First-principles data

Crystal, Symmetry, Theory, Remark, ΔHf [eV per atom], measured
NbSiC2, P3m1, PET-MAD-S 1.6 (machine-learned potential), -, -0.07, -
trigonal MoW2N3, "P3m1, #156", rVV10+SOC, doubtful: it includes the strain energy of another functional's geometry, -0.14, -
cubic GeSn7, "P-43m, #215", DFT (PBEsol), -, 0.02, -
monoclinic digallium trisulfide, -, PET-OMAD-S+D3(BJ) (machine-learned potential), -, -0.79, "formation enthalpy -516 kJ/mol (298 K, thermochemical tables)"
CuInI4, P2/m, DFT-LDA, doubtful: it includes the strain energy of another functional's geometry, -0.64, -
tetragonal Al2Zn2Na, "I4/mmm, #139", PET-OMat-S (machine-learned potential), -, 0.06, -
cubic AlCdAgSc, "F-43m, #216", DFT (PBEsol), -, -0.25, -
tetragonal Co4LaPrP4, "P4/mmm, #123", DFT (PBE), -, -1.00, -
hexagonal ReVSe4, "P-6m2, #187", rev-vdW-DF2, doubtful: it includes the strain energy of another functional's geometry, -0.42, -
trigonal CuAgIrRu, "P3m1, #156", DFT (PBE), -, 0.18, -
tetragonal SnZrCa2O6, "P4/mmm, #123", DFT (PBE), doubtful: it includes the strain energy of another functional's geometry, -2.61, -
trigonal CdHgSTe, "P3m1, #156", PBE+D4, -, -0.26, -
trigonal SnZrHfS6, "P3m1, #156", DFT-LDA, doubtful: it includes the strain energy of another functional's geometry, -1.31, -
Ti3Nb3Al2C4, P-3m1, SevenNet-l3i5 (machine-learned potential), -, -0.70, -
trigonal Hf4S2Se3Te3, "P3m1, #156", vdW-DF-cx, -, -1.30, -
NaLiTaNbO6, R3, DFT (PBE), -, -2.62, -
tetragonal Al6NbTi, "P4/mmm, #123", DFT (PBEsol), -, -0.42, -
hexagonal Pt4GeSi, "P-6m2, #187", PET-MAD-S 1.6 (machine-learned potential), doubtful: it relaxed to a cell whose proportions differ from the given one's by over 8%, -0.36, -
trigonal GeSi3C3Sn, "P3m1, #156", MACE-MPA-0 (machine-learned potential), doubtful: it relaxed to a cell whose proportions differ from the given one's by over 8%, 0.25, -
orthorhombic Pb2SnSe2Te, "Immm, #71", DFT (PBE), -, -0.47, -
GeBi3GaTe7, P3m1, rVV10, -, -0.17, -
hexagonal Ag2Mg, "P6_3/mmc, #194", PET-OMat-S (machine-learned potential), -, -0.09, -
rhombohedral Cs6OI4, "R-3c, #167", DFT-LDA, doubtful: it includes the strain energy of another functional's geometry, -1.89, -
AgGaO2, P3m1, DFT (PBE), -, -0.94, -